Calculated properties

Task: estimate the PET-OMAD-S (machine-learned potential) result for WGe5C6 (space group C222, No. 21) (at p = 3 GPa).
Answer: lowest Γ-point phonon frequency excluding acoustic modes (imaginary reported as negative) 136.6 cm-1

Task: estimate the PET-OMat-S (machine-learned potential) result for GaLiNiBa (space group R3m, No. 160).
Answer: ΔEf -0.24 eV per atom

Task: estimate the DFT (PBEsol) result for SrGeF6 (space group Fm-3m) (-1.2% biaxial strain in the (111) plane).
Answer: V/N 18.4 Å³/atom

Task: estimate the optB88-vdW result for KNaSrSn (space group F-43m).
Answer: computed minimum vertical band gap 0.849 eV

Task: estimate the PET-MAD-S 1.6 (machine-learned potential) result for Ga2Al2N2AsSb (space group Pmm2, No. 25) (remark: doubtful: the cell and its end members may not have kept one structure).
Answer: enthalpy of mixing ΔH_mix from the Pmm2 end members Al4N2AsSb and Ga4N2AsSb -44.87 meV per atom

Task: estimate the WC result for Au3RhTi4 (space group I4/mmm, No. 139).
Answer: density of states within about 0.2 eV of the Fermi energy 1.100 states/eV per atom

Task: estimate the Stillinger-Weber (force field) result for CdHgZn2Se4 (space group P-42m).
Answer: V/N 25.2 Å³/atom

Task: estimate the rVV10 result for MgZn2Cl6 (space group C2/m) (on the lattice of MgCd2Cl6).
Answer: computed bandgap 3.32 eV

Q: What does DFT (PBEsol) give for Mo2Co3Pt (space group P-6m2) (remark: without LO-TO splitting)?
A: The maximum zone-center phonon frequency (no LO-TO splitting) is 264 cm-1.

Q: What does hybrid DFT (HSE06) give for SnIn2S (space group I-42d, No. 122) (+0.75% (001) biaxial strain)?
A: The V/N is 31.2 Å³/atom.

Q: What does DFT (PBEsol) give for NbZrB4 (space group Pmma, No. 51) ((2+2) SL)?
A: The elastic Debye temperature θD is 901.9 K.

Task: estimate the DFT (PBEsol) result for LiNaS (space group F-43m, No. 216) (remark: doubtful).
Answer: mh* (harmonic average over directions) 0.864 m₀

Q: What does hybrid DFT (HSE06) give for Co2Lu (space group I41/amd, No. 141)?
A: The density of states within about 0.4 eV of the Fermi energy is 0.440 states/eV per atom, the spin polarization P close to the Fermi level is -48.48 % and the max. atomic spin moment ms is 1.600 Bohr magnetons.

Q: What does DFT (r2SCAN) give for MoHf (space group Cmm2, No. 35)?
A: The density of states within about 0.2 eV of the Fermi energy is 1.032 states/eV per atom, the direction-averaged Drude plasma frequency is 4.822 eV and the direction-averaged ρλ is 9.300 10⁻¹⁶ Ω m².

Task: estimate the hybrid DFT (HSE06) result for A15 IrNb3.
Answer: V/N 16.9 Å³/atom
In experiments on IrNb3 (Pm-3n), the volume is 16.92 Å³/atom (diffraction).

Task: estimate the hybrid DFT (HSE06) result for Al8CoFeMn2 (space group I4/mmm, No. 139).
Answer: density of states within about 0.4 eV of the Fermi energy 0.177 states/eV per atom, spin polarization P close to the Fermi level -35.78 % and max. atomic spin moment ms 1.391 Bohr magnetons

Task: estimate the DFT (PBEsol) result for Mn2CaP2 (space group P-3m1, No. 164) (uniaxial strain ∥ [0001]: +0.75%).
Answer: density of states within about 0.2 eV of the Fermi energy 0.661 states/eV per atom, spin polarization P close to the Fermi level 14.63 %, max. atomic spin moment ms 1.668 Bohr magnetons, energy relative to the unstrained structure 0.432 meV per atom and σ (uniaxial, tension positive) 1.204 GPa
As measured, Mn2CaP2 (P-3m1) has an ordered moment of 4.2 μB (for Mn, give or take 0.5, at a low temperature, by neutron diffraction, on a single crystal).

Q: What does MACE-MPA-0 (machine-learned potential) give for Bi5Ti2Se12 (space group C2/m, No. 12)?
A: The G_Hill is 12.55 GPa, the Young's modulus E in the Hill approximation is 34.42 GPa, the VRH Poisson's ratio is 0.371, the polycrystalline longitudinal elastic wave velocity vl is 3.085 km/s, the speed of sound (shear waves, polycrystal) is 1.396 km/s and the elastic Debye temperature θD is 153.7 K.

Q: What does BLYP give for Al2InBP4 (space group R3m, No. 160)?
A: The computed bandgap is 0.32 eV.

Q: What does hybrid DFT (HSE06) give for Bi2Se2Te (space group I4/mmm, No. 139)?
A: The lowest Γ-point phonon frequency excluding acoustic modes (imaginary reported as negative) is -70.06 cm-1.

Task: estimate the DFT (r2SCAN) result for ordered Hg0.2Mg0.8S (space group I-4m2, No. 119).
Answer: volumetric mass density 3.262 g/cm³, mean distance to the closest neighbouring atom 2.462 Å, a-axis length 4.052 Å, lattice constant c 28.40 Å and average of the 4 shortest interatomic distances from the Mg site 2.454 Å

Q: What does DFT (r2SCAN) give for InN (indium nitride) (space group F-43m, No. 216) (uniaxial strain ∥ [111]: -1.2%)?
A: The computed bandgap is 0.00 eV.
When unstrained InN (zincblende, F-43m) is measured, the band gap is 0.61 eV (direct).

Task: estimate the hybrid DFT (HSE06) result for TlIrRuHf (space group F-43m, No. 216).
Answer: density of states within about 0.2 eV of the Fermi energy 0.083 states/eV per atom

Q: What does MS0 give for Rb2PdF5 (space group P4/mmm) (+2.4% biaxial strain in the (100) plane)?
A: The density of states within about 0.2 eV of the Fermi energy is 0.071 states/eV per atom.

Task: estimate the SevenNet-l3i5 (machine-learned potential) result for Al2ZnPt5 (space group Cmmm, No. 65) (remark: without LO-TO splitting).
Answer: maximum zone-center phonon frequency (no LO-TO splitting) 249 cm-1

Task: estimate the PET-OMAD-S+D3(BJ) (machine-learned potential) result for Ag3AuSe2 (space group R32).
Answer: lowest Γ-point phonon frequency excluding acoustic modes (imaginary reported as negative) -34.58 cm-1

Task: estimate the DFT (PBEsol) result for InCsBr2 (space group R-3m, No. 166) (+0.75% (0001) biaxial strain).
Answer: V/N 40.3 Å³/atom

Q: What does hybrid DFT (HSE06) give for α-SrSiO3 (space group C2/c) (+0.8% biaxial strain in the (100) plane) (remark: without LO-TO splitting)?
A: The maximum zone-center phonon frequency (no LO-TO splitting) is 1149 cm-1.

Q: What does DFT (LDA) give for Zn2SnSiSb2P2 (space group P1)?
A: The V/N is 23.7 Å³/atom.

Task: estimate the DFT (PBEsol) result for ordered GaP0.6Sb0.4 (space group R3m, No. 160) (uniaxial [11-20] strain of +1.6%, laterally clamped).
Answer: mean distance to the closest neighbouring atom 2.415 Å, minimum distance from Ga to its nearest neighbors 2.350 Å and first-shell Ga bond distance (max.) 2.649 Å

Q: What does HSEsol give for GaZnIr2 (space group Fm-3m, No. 225)?
A: The computed bandgap is 0.00 eV.

Task: estimate the MACE-MPA-0+D3(BJ) (machine-learned potential) result for IrKTe2 (space group P63/mmc, No. 194).
Answer: lowest Γ-point phonon frequency excluding acoustic modes (imaginary reported as negative) 26.50 cm-1